tetragonal YAlN2 [P-4m2]; PBEsol; calculated band-gap energy: 0.78 eV
orthorhombic InAlAsSb [Pmm2], on the lattice of InGaAsSb; PBE; bulk modulus K: 47 GPa
trigonal GaAlNAs [P3m1], -3% biaxial strain in the (0001) plane; rSCAN; mean density of states in a window of roughly ±0.2 eV centred on E_F: 0.131 states/eV per atom
tetragonal K2PdPbO4 [I-4m2]; PBEsol; ρ: 6.385 g/cm3; mean nearest-neighbor separation: 2.173 Å; unit cell dimension a: 4.962 Å; c-axis length: 9.629 Å; average distance from the K site to its 4 nearest neighbors: 2.506 Å
hexagonal Mo3ReS8 [P-6m2], at 6 GPa; PBE+D3(BJ); atomic volume: 15.8 Å³ per atom
monoclinic Gd2Ta2O7Cl2 [C2/m]; PBE+U; net magnetic moment μ: 1.08 μ_B/atom
TaNi3 [Fm-3m]; revPBE; calculated band-gap energy: 0.00 eV
orthorhombic NiFe [Fmmm], +2% uniaxial strain along [100]; EAM (force field); elastic strain energy: 1.362 meV atom⁻¹; σ_uniaxial (tensile > 0): 1.658 GPa
trigonal AlInGa2O6 [P-3m1], +1.5% biaxial strain in the (10-10) plane, other dimensions held; PBE; mean nearest-neighbor separation: 1.999 Å; shortest center-to-vertex distance in the Ga coordination polyhedron: 1.885 Å; maximum first-shell Ga–neighbour separation r_max: 2.050 Å
tetragonal ordered Sc0.75Al0.25N [I4/mmm], -0.5% biaxial strain in the (001) plane; r²SCAN; lowest optical phonon frequency at Γ (imaginary shown as negative): -33.63 1/cm
rutile MnF2; r²SCAN; transverse acoustic velocity v_T in polycrystalline form: 2.716 km s⁻¹; elastic Debye temperature θ_D: 387.2 K; vs expt.: transverse speed of sound = 2.804 km/s (rutile, 298 K, isotropic Hill average from single-crystal elastic constants, resonance), Debye temperature = 393 K (from elastic constants)
B20 NiSi [P213], -3% uniaxial strain along [111]; PBE; atomic volume: 11.4 Å³ per atom; vs expt.: unstrained NiSi (Pnma): volume = 12.15 Å³/atom (diffraction)
ZrSe2, sheet, +1.2% uniaxial strain along a shortest lattice vector; PBE; EA: 5.12 eV
CdBiO2Cl [P21/m], -1% uniaxial strain along [001]; MACE-MPA-0+D3(BJ) (machine-learned potential); elastic strain energy: 0.456 meV atom⁻¹; σ_uniaxial (tensile > 0): -0.767 GPa
rock-salt NbC [Fm-3m]; rSCAN; atomic volume: 11.2 Å³ per atom; vs expt.: volume = 11.16 Å³/atom (diffraction)
Ga3PAsSb [P3m1]; LDA; lowest optical phonon frequency at Γ (imaginary shown as negative): 44.78 1/cm